1. thallium indium disulfide-II: PBEsol VRH shear modulus G 25.28 GPa, modulus of elasticity (Hill average) 65.79 GPa, elastic stiffness c11 91.54 GPa, elastic stiffness c12 38.48 GPa, elastic stiffness c13 38.50 GPa
2. calcium magnesium oxide (CaMgO2) (P4/mmm): PBEsol VRH shear modulus G 93.61 GPa, modulus of elasticity (Hill average) 226.8 GPa, highest zone-center phonon frequency of the computed cell 501.9 cm^-1, CaO–MgO mixing energy (Fm-3m endmembers as reference) 156.3 meV atom⁻¹, Poisson's ratio (Voigt–Reuss–Hill average) 0.212, polycrystalline longitudinal elastic wave velocity v_l 8.674 km s⁻¹
3. 3C-silicon carbide, (001)-plane biaxial strain: -2.4%: PBEsol VRH shear modulus G 191.3 GPa, modulus of elasticity (Hill average) 457.4 GPa, E_strain 17.18 meV atom⁻¹, average of the two in-plane principal stresses (tension taken as positive) -11.24 GPa, Poisson's ratio (Voigt–Reuss–Hill average) 0.196; vs experiment: unstrained SiC (β, F-43m): shear modulus 168 GPa (single crystal, unrelaxed, resolved on {111}<110> slip system, from measured elastic constants), Young's modulus 480 GPa (single crystal, whisker); unstrained SiC (β, cubic, F-43m): Poisson's ratio 0.16 (polycrystal, CVD material)
4. SrMg2Sb2 (C2/m): PET-OMAD-S (machine-learned potential) VRH shear modulus G 25.42 GPa, modulus of elasticity (Hill average) 62.47 GPa, highest zone-center phonon frequency of the computed cell 268.3 cm^-1, Poisson's ratio (Voigt–Reuss–Hill average) 0.229, polycrystalline longitudinal elastic wave velocity v_l 4.113 km s⁻¹, isotropic aggregate V_S 2.439 km s⁻¹
5. SrCd2As2 (P-3m1): PET-OMAD-S (machine-learned potential) VRH shear modulus G 28.46 GPa, modulus of elasticity (Hill average) 72.11 GPa, elastic stiffness c11 100.7 GPa, elastic stiffness c12 35.02 GPa, elastic stiffness c13 29.90 GPa, elastic stiffness c33 77.50 GPa
6. KF (Fm-3m): LDA VRH shear modulus G 21.16 GPa, modulus of elasticity (Hill average) 54.75 GPa, elastic stiffness c11 97.84 GPa, elastic stiffness c12 17.48 GPa, elastic stiffness c44 13.36 GPa, highest zone-center phonon frequency of the computed cell 230.7 cm^-1; vs experiment: shear modulus 16.7 GPa (NaCl structure, polycrystal, 298 K, Voigt-Reuss-Hill average of single-crystal constants, from single-crystal elastic constants), Young's modulus 41 GPa, C11 65.6 GPa (NaCl type, single crystal, 298 K), C12 15.2 GPa (single crystal, 300 K), C44 12.65 GPa (single crystal, 240 K)
7. CaCd2Sb2 (P-3m1): PBEsol VRH shear modulus G 19.18 GPa, modulus of elasticity (Hill average) 50.39 GPa, elastic stiffness c11 83.11 GPa, elastic stiffness c12 34.71 GPa, elastic stiffness c13 25.93 GPa, elastic stiffness c33 69.86 GPa
8. CdSe (Cmc21): PBEsol VRH shear modulus G 14.95 GPa, modulus of elasticity (Hill average) 40.95 GPa, Poisson's ratio (Voigt–Reuss–Hill average) 0.369, polycrystalline longitudinal elastic wave velocity v_l 3.583 km s⁻¹, isotropic aggregate V_S 1.631 km s⁻¹, Debye temperature from elastic constants 179.7 K; vs experiment: CdSe (P63mc): shear modulus 15.3 GPa, Young's modulus 50 GPa, Poisson's ratio 0.37, longitudinal speed of sound 3.57 km/s (single crystal, low temperature, resonant Brillouin scattering), transverse speed of sound 1.59 km/s, Debye temperature 181 K
9. cesium hexafluorosilicate (Cs2SiF6) (Fm-3m): PBEsol VRH shear modulus G 6.99 GPa, modulus of elasticity (Hill average) 18.64 GPa, elastic stiffness c11 27.73 GPa, elastic stiffness c12 13.89 GPa, elastic stiffness c44 7.04 GPa
10. Ru2CuAl (I-4m2): SevenNet-l3i5 (machine-learned potential) VRH shear modulus G 33.53 GPa, modulus of elasticity (Hill average) 95.43 GPa, elastic stiffness c11 228.3 GPa, elastic stiffness c12 203.5 GPa, elastic stiffness c13 186.3 GPa, elastic stiffness c33 256.8 GPa
11. YScNi2Bi2 (P-4m2): PBEsol VRH shear modulus G 56.81 GPa, modulus of elasticity (Hill average) 141.9 GPa, highest zone-center phonon frequency of the computed cell 213.2 cm^-1, YNiBi–ScNiBi mixing energy (F-43m endmembers as reference) 13.68 meV atom⁻¹, Poisson's ratio (Voigt–Reuss–Hill average) 0.249, polycrystalline longitudinal elastic wave velocity v_l 4.357 km s⁻¹
12. gallium antimonide (GaSb), at 8 gigapascals: PBEsol VRH shear modulus G 33.55 GPa, modulus of elasticity (Hill average) 89.23 GPa, elastic stiffness c11 116.9 GPa, elastic stiffness c12 72.58 GPa, elastic stiffness c44 44.31 GPa; vs experiment: GaSb (F-43m) at ambient pressure: shear modulus 34.2 GPa (isotropic average of measured elastic constants), C11 88.4 GPa (at 298 K, from ultrasonic wave velocities), C12 40.23 GPa (single crystal, 300 K), C44 43 GPa; GaSb (zincblende, F-43m) at ambient pressure: Young's modulus 88 GPa (isotropic polycrystal average)
13. AgHF2 (R-3m): PET-OMAD-S (machine-learned potential) VRH shear modulus G 3.82 GPa, modulus of elasticity (Hill average) 11.16 GPa, elastic stiffness c11 50.37 GPa, elastic stiffness c12 43.69 GPa, elastic stiffness c13 49.49 GPa, elastic stiffness c33 74.50 GPa
14. In2AlP3 (I-4m2): PET-OMAD-S (machine-learned potential) VRH shear modulus G 33.73 GPa, modulus of elasticity (Hill average) 87.36 GPa, elastic stiffness c11 124.3 GPa, elastic stiffness c12 33.35 GPa, elastic stiffness c13 55.86 GPa, elastic stiffness c33 99.84 GPa
15. hcp magnesium (P63/mmc), at 2 gigapascals: PET-OMAD-S (machine-learned potential) VRH shear modulus G 22.70 GPa, modulus of elasticity (Hill average) 58.00 GPa, elastic stiffness c11 74.96 GPa, elastic stiffness c12 32.44 GPa, elastic stiffness c13 23.58 GPa, elastic stiffness c33 82.13 GPa; vs experiment: Mg (hcp, P63/mmc) at ambient pressure: shear modulus 17.2 GPa, Young's modulus 44.8 GPa; Mg (hexagonal, P63/mmc) at ambient pressure: C11 59.7 GPa (single crystal, 293 K, ultrasonic), C12 26.2 GPa (single crystal, 293 K, ultrasonic), C13 21.4 GPa (single crystal, 298 K), C33 58.7 GPa (single crystal)
16. TiHfCN (P4/mmm): PET-OMAD-S (machine-learned potential) VRH shear modulus G 176.2 GPa, modulus of elasticity (Hill average) 429.1 GPa, elastic stiffness c11 500.4 GPa, elastic stiffness c12 188.7 GPa, elastic stiffness c13 94.57 GPa, elastic stiffness c33 527.7 GPa
17. Ti2NbMoN4 (Cmmm): PET-MAD-S 1.6 (machine-learned potential) VRH shear modulus G 108.8 GPa, modulus of elasticity (Hill average) 288.0 GPa, Poisson's ratio (Voigt–Reuss–Hill average) 0.323, polycrystalline longitudinal elastic wave velocity v_l 7.655 km s⁻¹, isotropic aggregate V_S 3.916 km s⁻¹, Debye temperature from elastic constants 607.0 K
18. ordered Sc0.25In0.25Al0.5N (P4mm): PBEsol VRH shear modulus G 140.8 GPa, modulus of elasticity (Hill average) 344.5 GPa, elastic stiffness c11 427.5 GPa, elastic stiffness c12 59.96 GPa, elastic stiffness c13 136.1 GPa
19. InGaAlN3 (P3m1), -0.8% biaxial strain in the (0001) plane: PBEsol VRH shear modulus G 82.16 GPa, modulus of elasticity (Hill average) 213.5 GPa, elastic stiffness c11 310.2 GPa, elastic stiffness c12 116.2 GPa, elastic stiffness c13 92.95 GPa
20. niobium diarsenide (NbAs2) (C2/m): PBEsol VRH shear modulus G 96.93 GPa, modulus of elasticity (Hill average) 236.0 GPa, Poisson's ratio (Voigt–Reuss–Hill average) 0.217, polycrystalline longitudinal elastic wave velocity v_l 5.949 km s⁻¹, isotropic aggregate V_S 3.575 km s⁻¹, Debye temperature from elastic constants 451.6 K
21. rock-salt barium telluride (Fm-3m), at 3 gigapascals: PBEsol VRH shear modulus G 20.14 GPa, modulus of elasticity (Hill average) 52.57 GPa, elastic stiffness c11 112.5 GPa, elastic stiffness c12 11.24 GPa, elastic stiffness c44 9.63 GPa
22. rock-salt lead sulfide, at 2 gigapascals: LDA VRH shear modulus G 36.56 GPa, modulus of elasticity (Hill average) 94.18 GPa, elastic stiffness c11 187.0 GPa, elastic stiffness c12 17.66 GPa, elastic stiffness c44 19.16 GPa, Poisson's ratio (Voigt–Reuss–Hill average) 0.288; vs experiment: PbS (Fm-3m) at ambient pressure: C12 29.8 GPa (300 K), Poisson's ratio 0.28 (300 K, ultrasonic pulse-echo); PbS (cubic, Fm-3m) at ambient pressure: Young's modulus 84 GPa (polycrystal, 293 K); PbS (galena, Fm-3m) at ambient pressure: shear modulus 31.9 GPa (298 K, Voigt-Reuss-Hill average), C11 127 GPa (single crystal, 298 K), C44 24.8 GPa (single crystal, 298 K)
23. In2AlN3 (P3m1): PBEsol VRH shear modulus G 64.05 GPa, modulus of elasticity (Hill average) 168.4 GPa, elastic stiffness c11 250.1 GPa, elastic stiffness c12 101.5 GPa, elastic stiffness c13 88.22 GPa
24. rock-salt indium nitride: PBEsol VRH shear modulus G 104.6 GPa, modulus of elasticity (Hill average) 262.7 GPa, elastic stiffness c11 286.8 GPa, elastic stiffness c12 124.9 GPa, elastic stiffness c44 124.2 GPa, Poisson's ratio (Voigt–Reuss–Hill average) 0.255